Calculated properties

1. Al5AuSi4 [I4/mmm]: r2SCAN magnetic moment 0.0 μB per atom
2. Al2CoMn [P42/mmc]: r2SCAN magnetic moment 0.5 μB per atom
3. Mo11MnBa6Cs12O48 [P1]: r2SCAN+U (remark: the magnetic order is undecided) magnetic moment 0.0 μB per atom
4. NiCu3O5 [P-1]: r2SCAN+U mass per unit volume 5.91 g/cm3, formation energy ΔEcp relative to the most competing phases 88 meV per atom, electronic density of states at the Fermi level N(EF) 0.22 per eV per atom
5. Cr2ScMnTe6 [P-31m]: r2SCANh mass per unit volume 6.00 g/cm3, formation energy ΔEcp relative to the most competing phases 59 meV per atom
6. HfP2Se6 [R3]: r2SCAN+rVV10 E_form -0.6 eV atom⁻¹
7. PtNi8 [P-3m1]: r2SCAN mean atomic volume 11 A^3/atom
8. MgVO2 [I41/amd], (001) surface: r2SCAN surface energy σ 1.3 J m⁻²
9. PtRhCoFe6(0001) slab [P-3m1]: r2SCAN surface energy σ 2.2 J m⁻²
10. La3AcAl4O12 [R-3c]: HSE06 mass per unit volume 7.15 g/cm3, formation energy ΔEcp relative to the most competing phases 6 meV per atom
11. Fe2CuKS4 [Cc]: r2SCAN E_form -0.8 eV atom⁻¹
12. Ba2MgMn3N4 [P-6m2]: r2SCAN maximum local magnetic moment 3.24 μ_B, μ_0M_s 0.00 T, abs((N_↑ − N_↓)/(N_↑ + N_↓)) at EF 0.00 %, energetic preference for ferromagnetism over the lowest-lying alternative ordering -39.8 meV per magnetic atom
13. ZnPtS2 [P2/m]: r2SCAN+rVV10 mass per unit volume 7.08 g/cm3, formation energy ΔEcp relative to the most competing phases 49 meV per atom, E_coh per atom 4.19 eV atom⁻¹
14. AgC2Sb [P1]: r2SCAN+rVV10 mass per unit volume 6.31 g/cm3, formation energy ΔEcp relative to the most competing phases 42 meV per atom, E_coh per atom 5.30 eV atom⁻¹, electronic density of states at the Fermi level N(EF) 0.17 per eV per atom
15. BiTa7P [Cm]: r2SCAN+rVV10 mass per unit volume 14.80 g/cm3, formation energy ΔEcp relative to the most competing phases 24 meV per atom, E_coh per atom 7.45 eV atom⁻¹, electronic density of states at the Fermi level N(EF) 0.52 per eV per atom
16. MoNbKO6(210) slab [P41]: r2SCAN+rVV10 (remark: perhaps lowered by a distortion) surface energy σ 0.7 J m⁻²
17. Te2S [Fdd2]: r2SCAN+rVV10 mean atomic volume 35 A^3/atom
18. ZrCaSe3 [P21/m]: r2SCAN E_form -1.8 eV atom⁻¹
19. Sb2Te3 [P-3m1]: vdW-DF3-opt2 mean atomic volume 33 A^3/atom [expt.: Sb2Te3 (R-3m): volume 31.97 Å³/atom (302 K, diffraction)]
20. Ta3SiBi2 [P-1], spin-unpolarized: r2SCAN+rVV10 mass per unit volume 12.29 g/cm3, E_coh per atom 6.09 eV atom⁻¹, electronic density of states at the Fermi level N(EF) 0.407 per eV per atom
21. Bi2HgSrCs2(011) slab [Pmc21]: r2SCAN (remark: may be polar) surface energy σ 0.2 J m⁻²
22. CaFeRuO4 [Pmmn]: r2SCAN+U E_form -1.9 eV atom⁻¹
23. ZrMn3S5 [C2/m]: r2SCAN+rVV10 calculated electronic band gap 0.5 eV
24. CaCu3TiTc3O12 [R-3]: r2SCAN+U rigidity modulus 104 GPa, modulus of elasticity 271 GPa